[rev-vdW-DF2] FeSe [P4/nmm], +3% uniaxial strain along [110], other dimensions held (remark: doubtful; without LO-TO splitting): highest zone-center phonon frequency = 334 cm-1
[GGA-PBEsol] PdAuSn₄Sb₄ [C222], uniaxial [010] strain of +1.2%: uniaxial stress, positive in tension = 0.863 GPa
[SevenNet-0 (machine-learned potential)] ordered Hf₀.₇₅Zr₀.₂₅O₂ [Pmm2]: volume = 11.4 Å³/atom
[GGA-PBEsol] half-Heusler LuNiBi [F4̄3m], -0.5% biaxial strain parallel to (001): volume = 20.7 Å³/atom
[PBE+rVV10L] zinc-blende Si₀.₅Ge₀.₅, -1.2% biaxial strain parallel to (110) (remark: without LO-TO splitting): highest zone-center phonon frequency = 412 cm-1; vs experimental value: Si0.5Ge0.5 (diamond-type random alloy, Fd-3m): highest zone-centre phonon = 490 cm⁻¹ (film, 300 K, Raman scattering)
[LDA] RuNiCu [Fmm2]: density of states within about 0.2 eV of the Fermi level = 1.462 states/eV per atom, mean Fermi velocity = 2.491 10⁵ m/s
[PBE0@PBE] ordered Al₀.₇₅Ga₁.₂₅O₃ [P1]: calculated band gap = 5.32 eV
[GGA-PBEsol] TiWO₄ [I4̄m2], -2.25% biaxial strain parallel to (001): volume = 10.4 Å³/atom
[GGA-PBE] tricobalt tetrasulfide [Fd3̄m], +1% biaxial strain parallel to (001): density = 4.978 g/cm³, mean distance to the nearest neighbour = 2.176 Å, shortest distance from S to its first shell of neighbours = 2.142 Å, longest distance from S to its first shell of neighbours = 2.271 Å, strain normal to the (001) plane = -1.045 %; vs experimental value: unstrained Co3S4 (linneite, cubic, Fd-3m): density = 4.86 g/cm³
[r²SCAN] NiCu [Pm3̄m], pressure: 12 GPa: mean Fermi velocity = 2.335 10⁵ m/s, largest spin moment on one atom = 0.253 μB
[PET-OMat-S (machine-learned potential)] ordered Sc₀.₈In₀.₂N [R3̄m], +1% biaxial strain parallel to (0001): volume = 12.0 Å³/atom
[MEAM (force field)] MnFeNi₆ [Cmmm]: volume = 11.3 Å³/atom
[LAK] Ba2ZrTiO6 [Fm-3m]: calculated smallest direct gap = 2.864 eV
[optB88-vdW] Li₅TaO₅ [C2/m]: calculated band gap = 3.69 eV
[r²SCAN] ordered Zr₀.₂₅Ti₀.₇₅N [R3̄m]: density of states within about 0.2 eV of the Fermi level = 0.382 states/eV per atom
[GGA-PBEsol] ordered TiSi₀.₅Ge₁.₅ [C222]: volume = 15.1 Å³/atom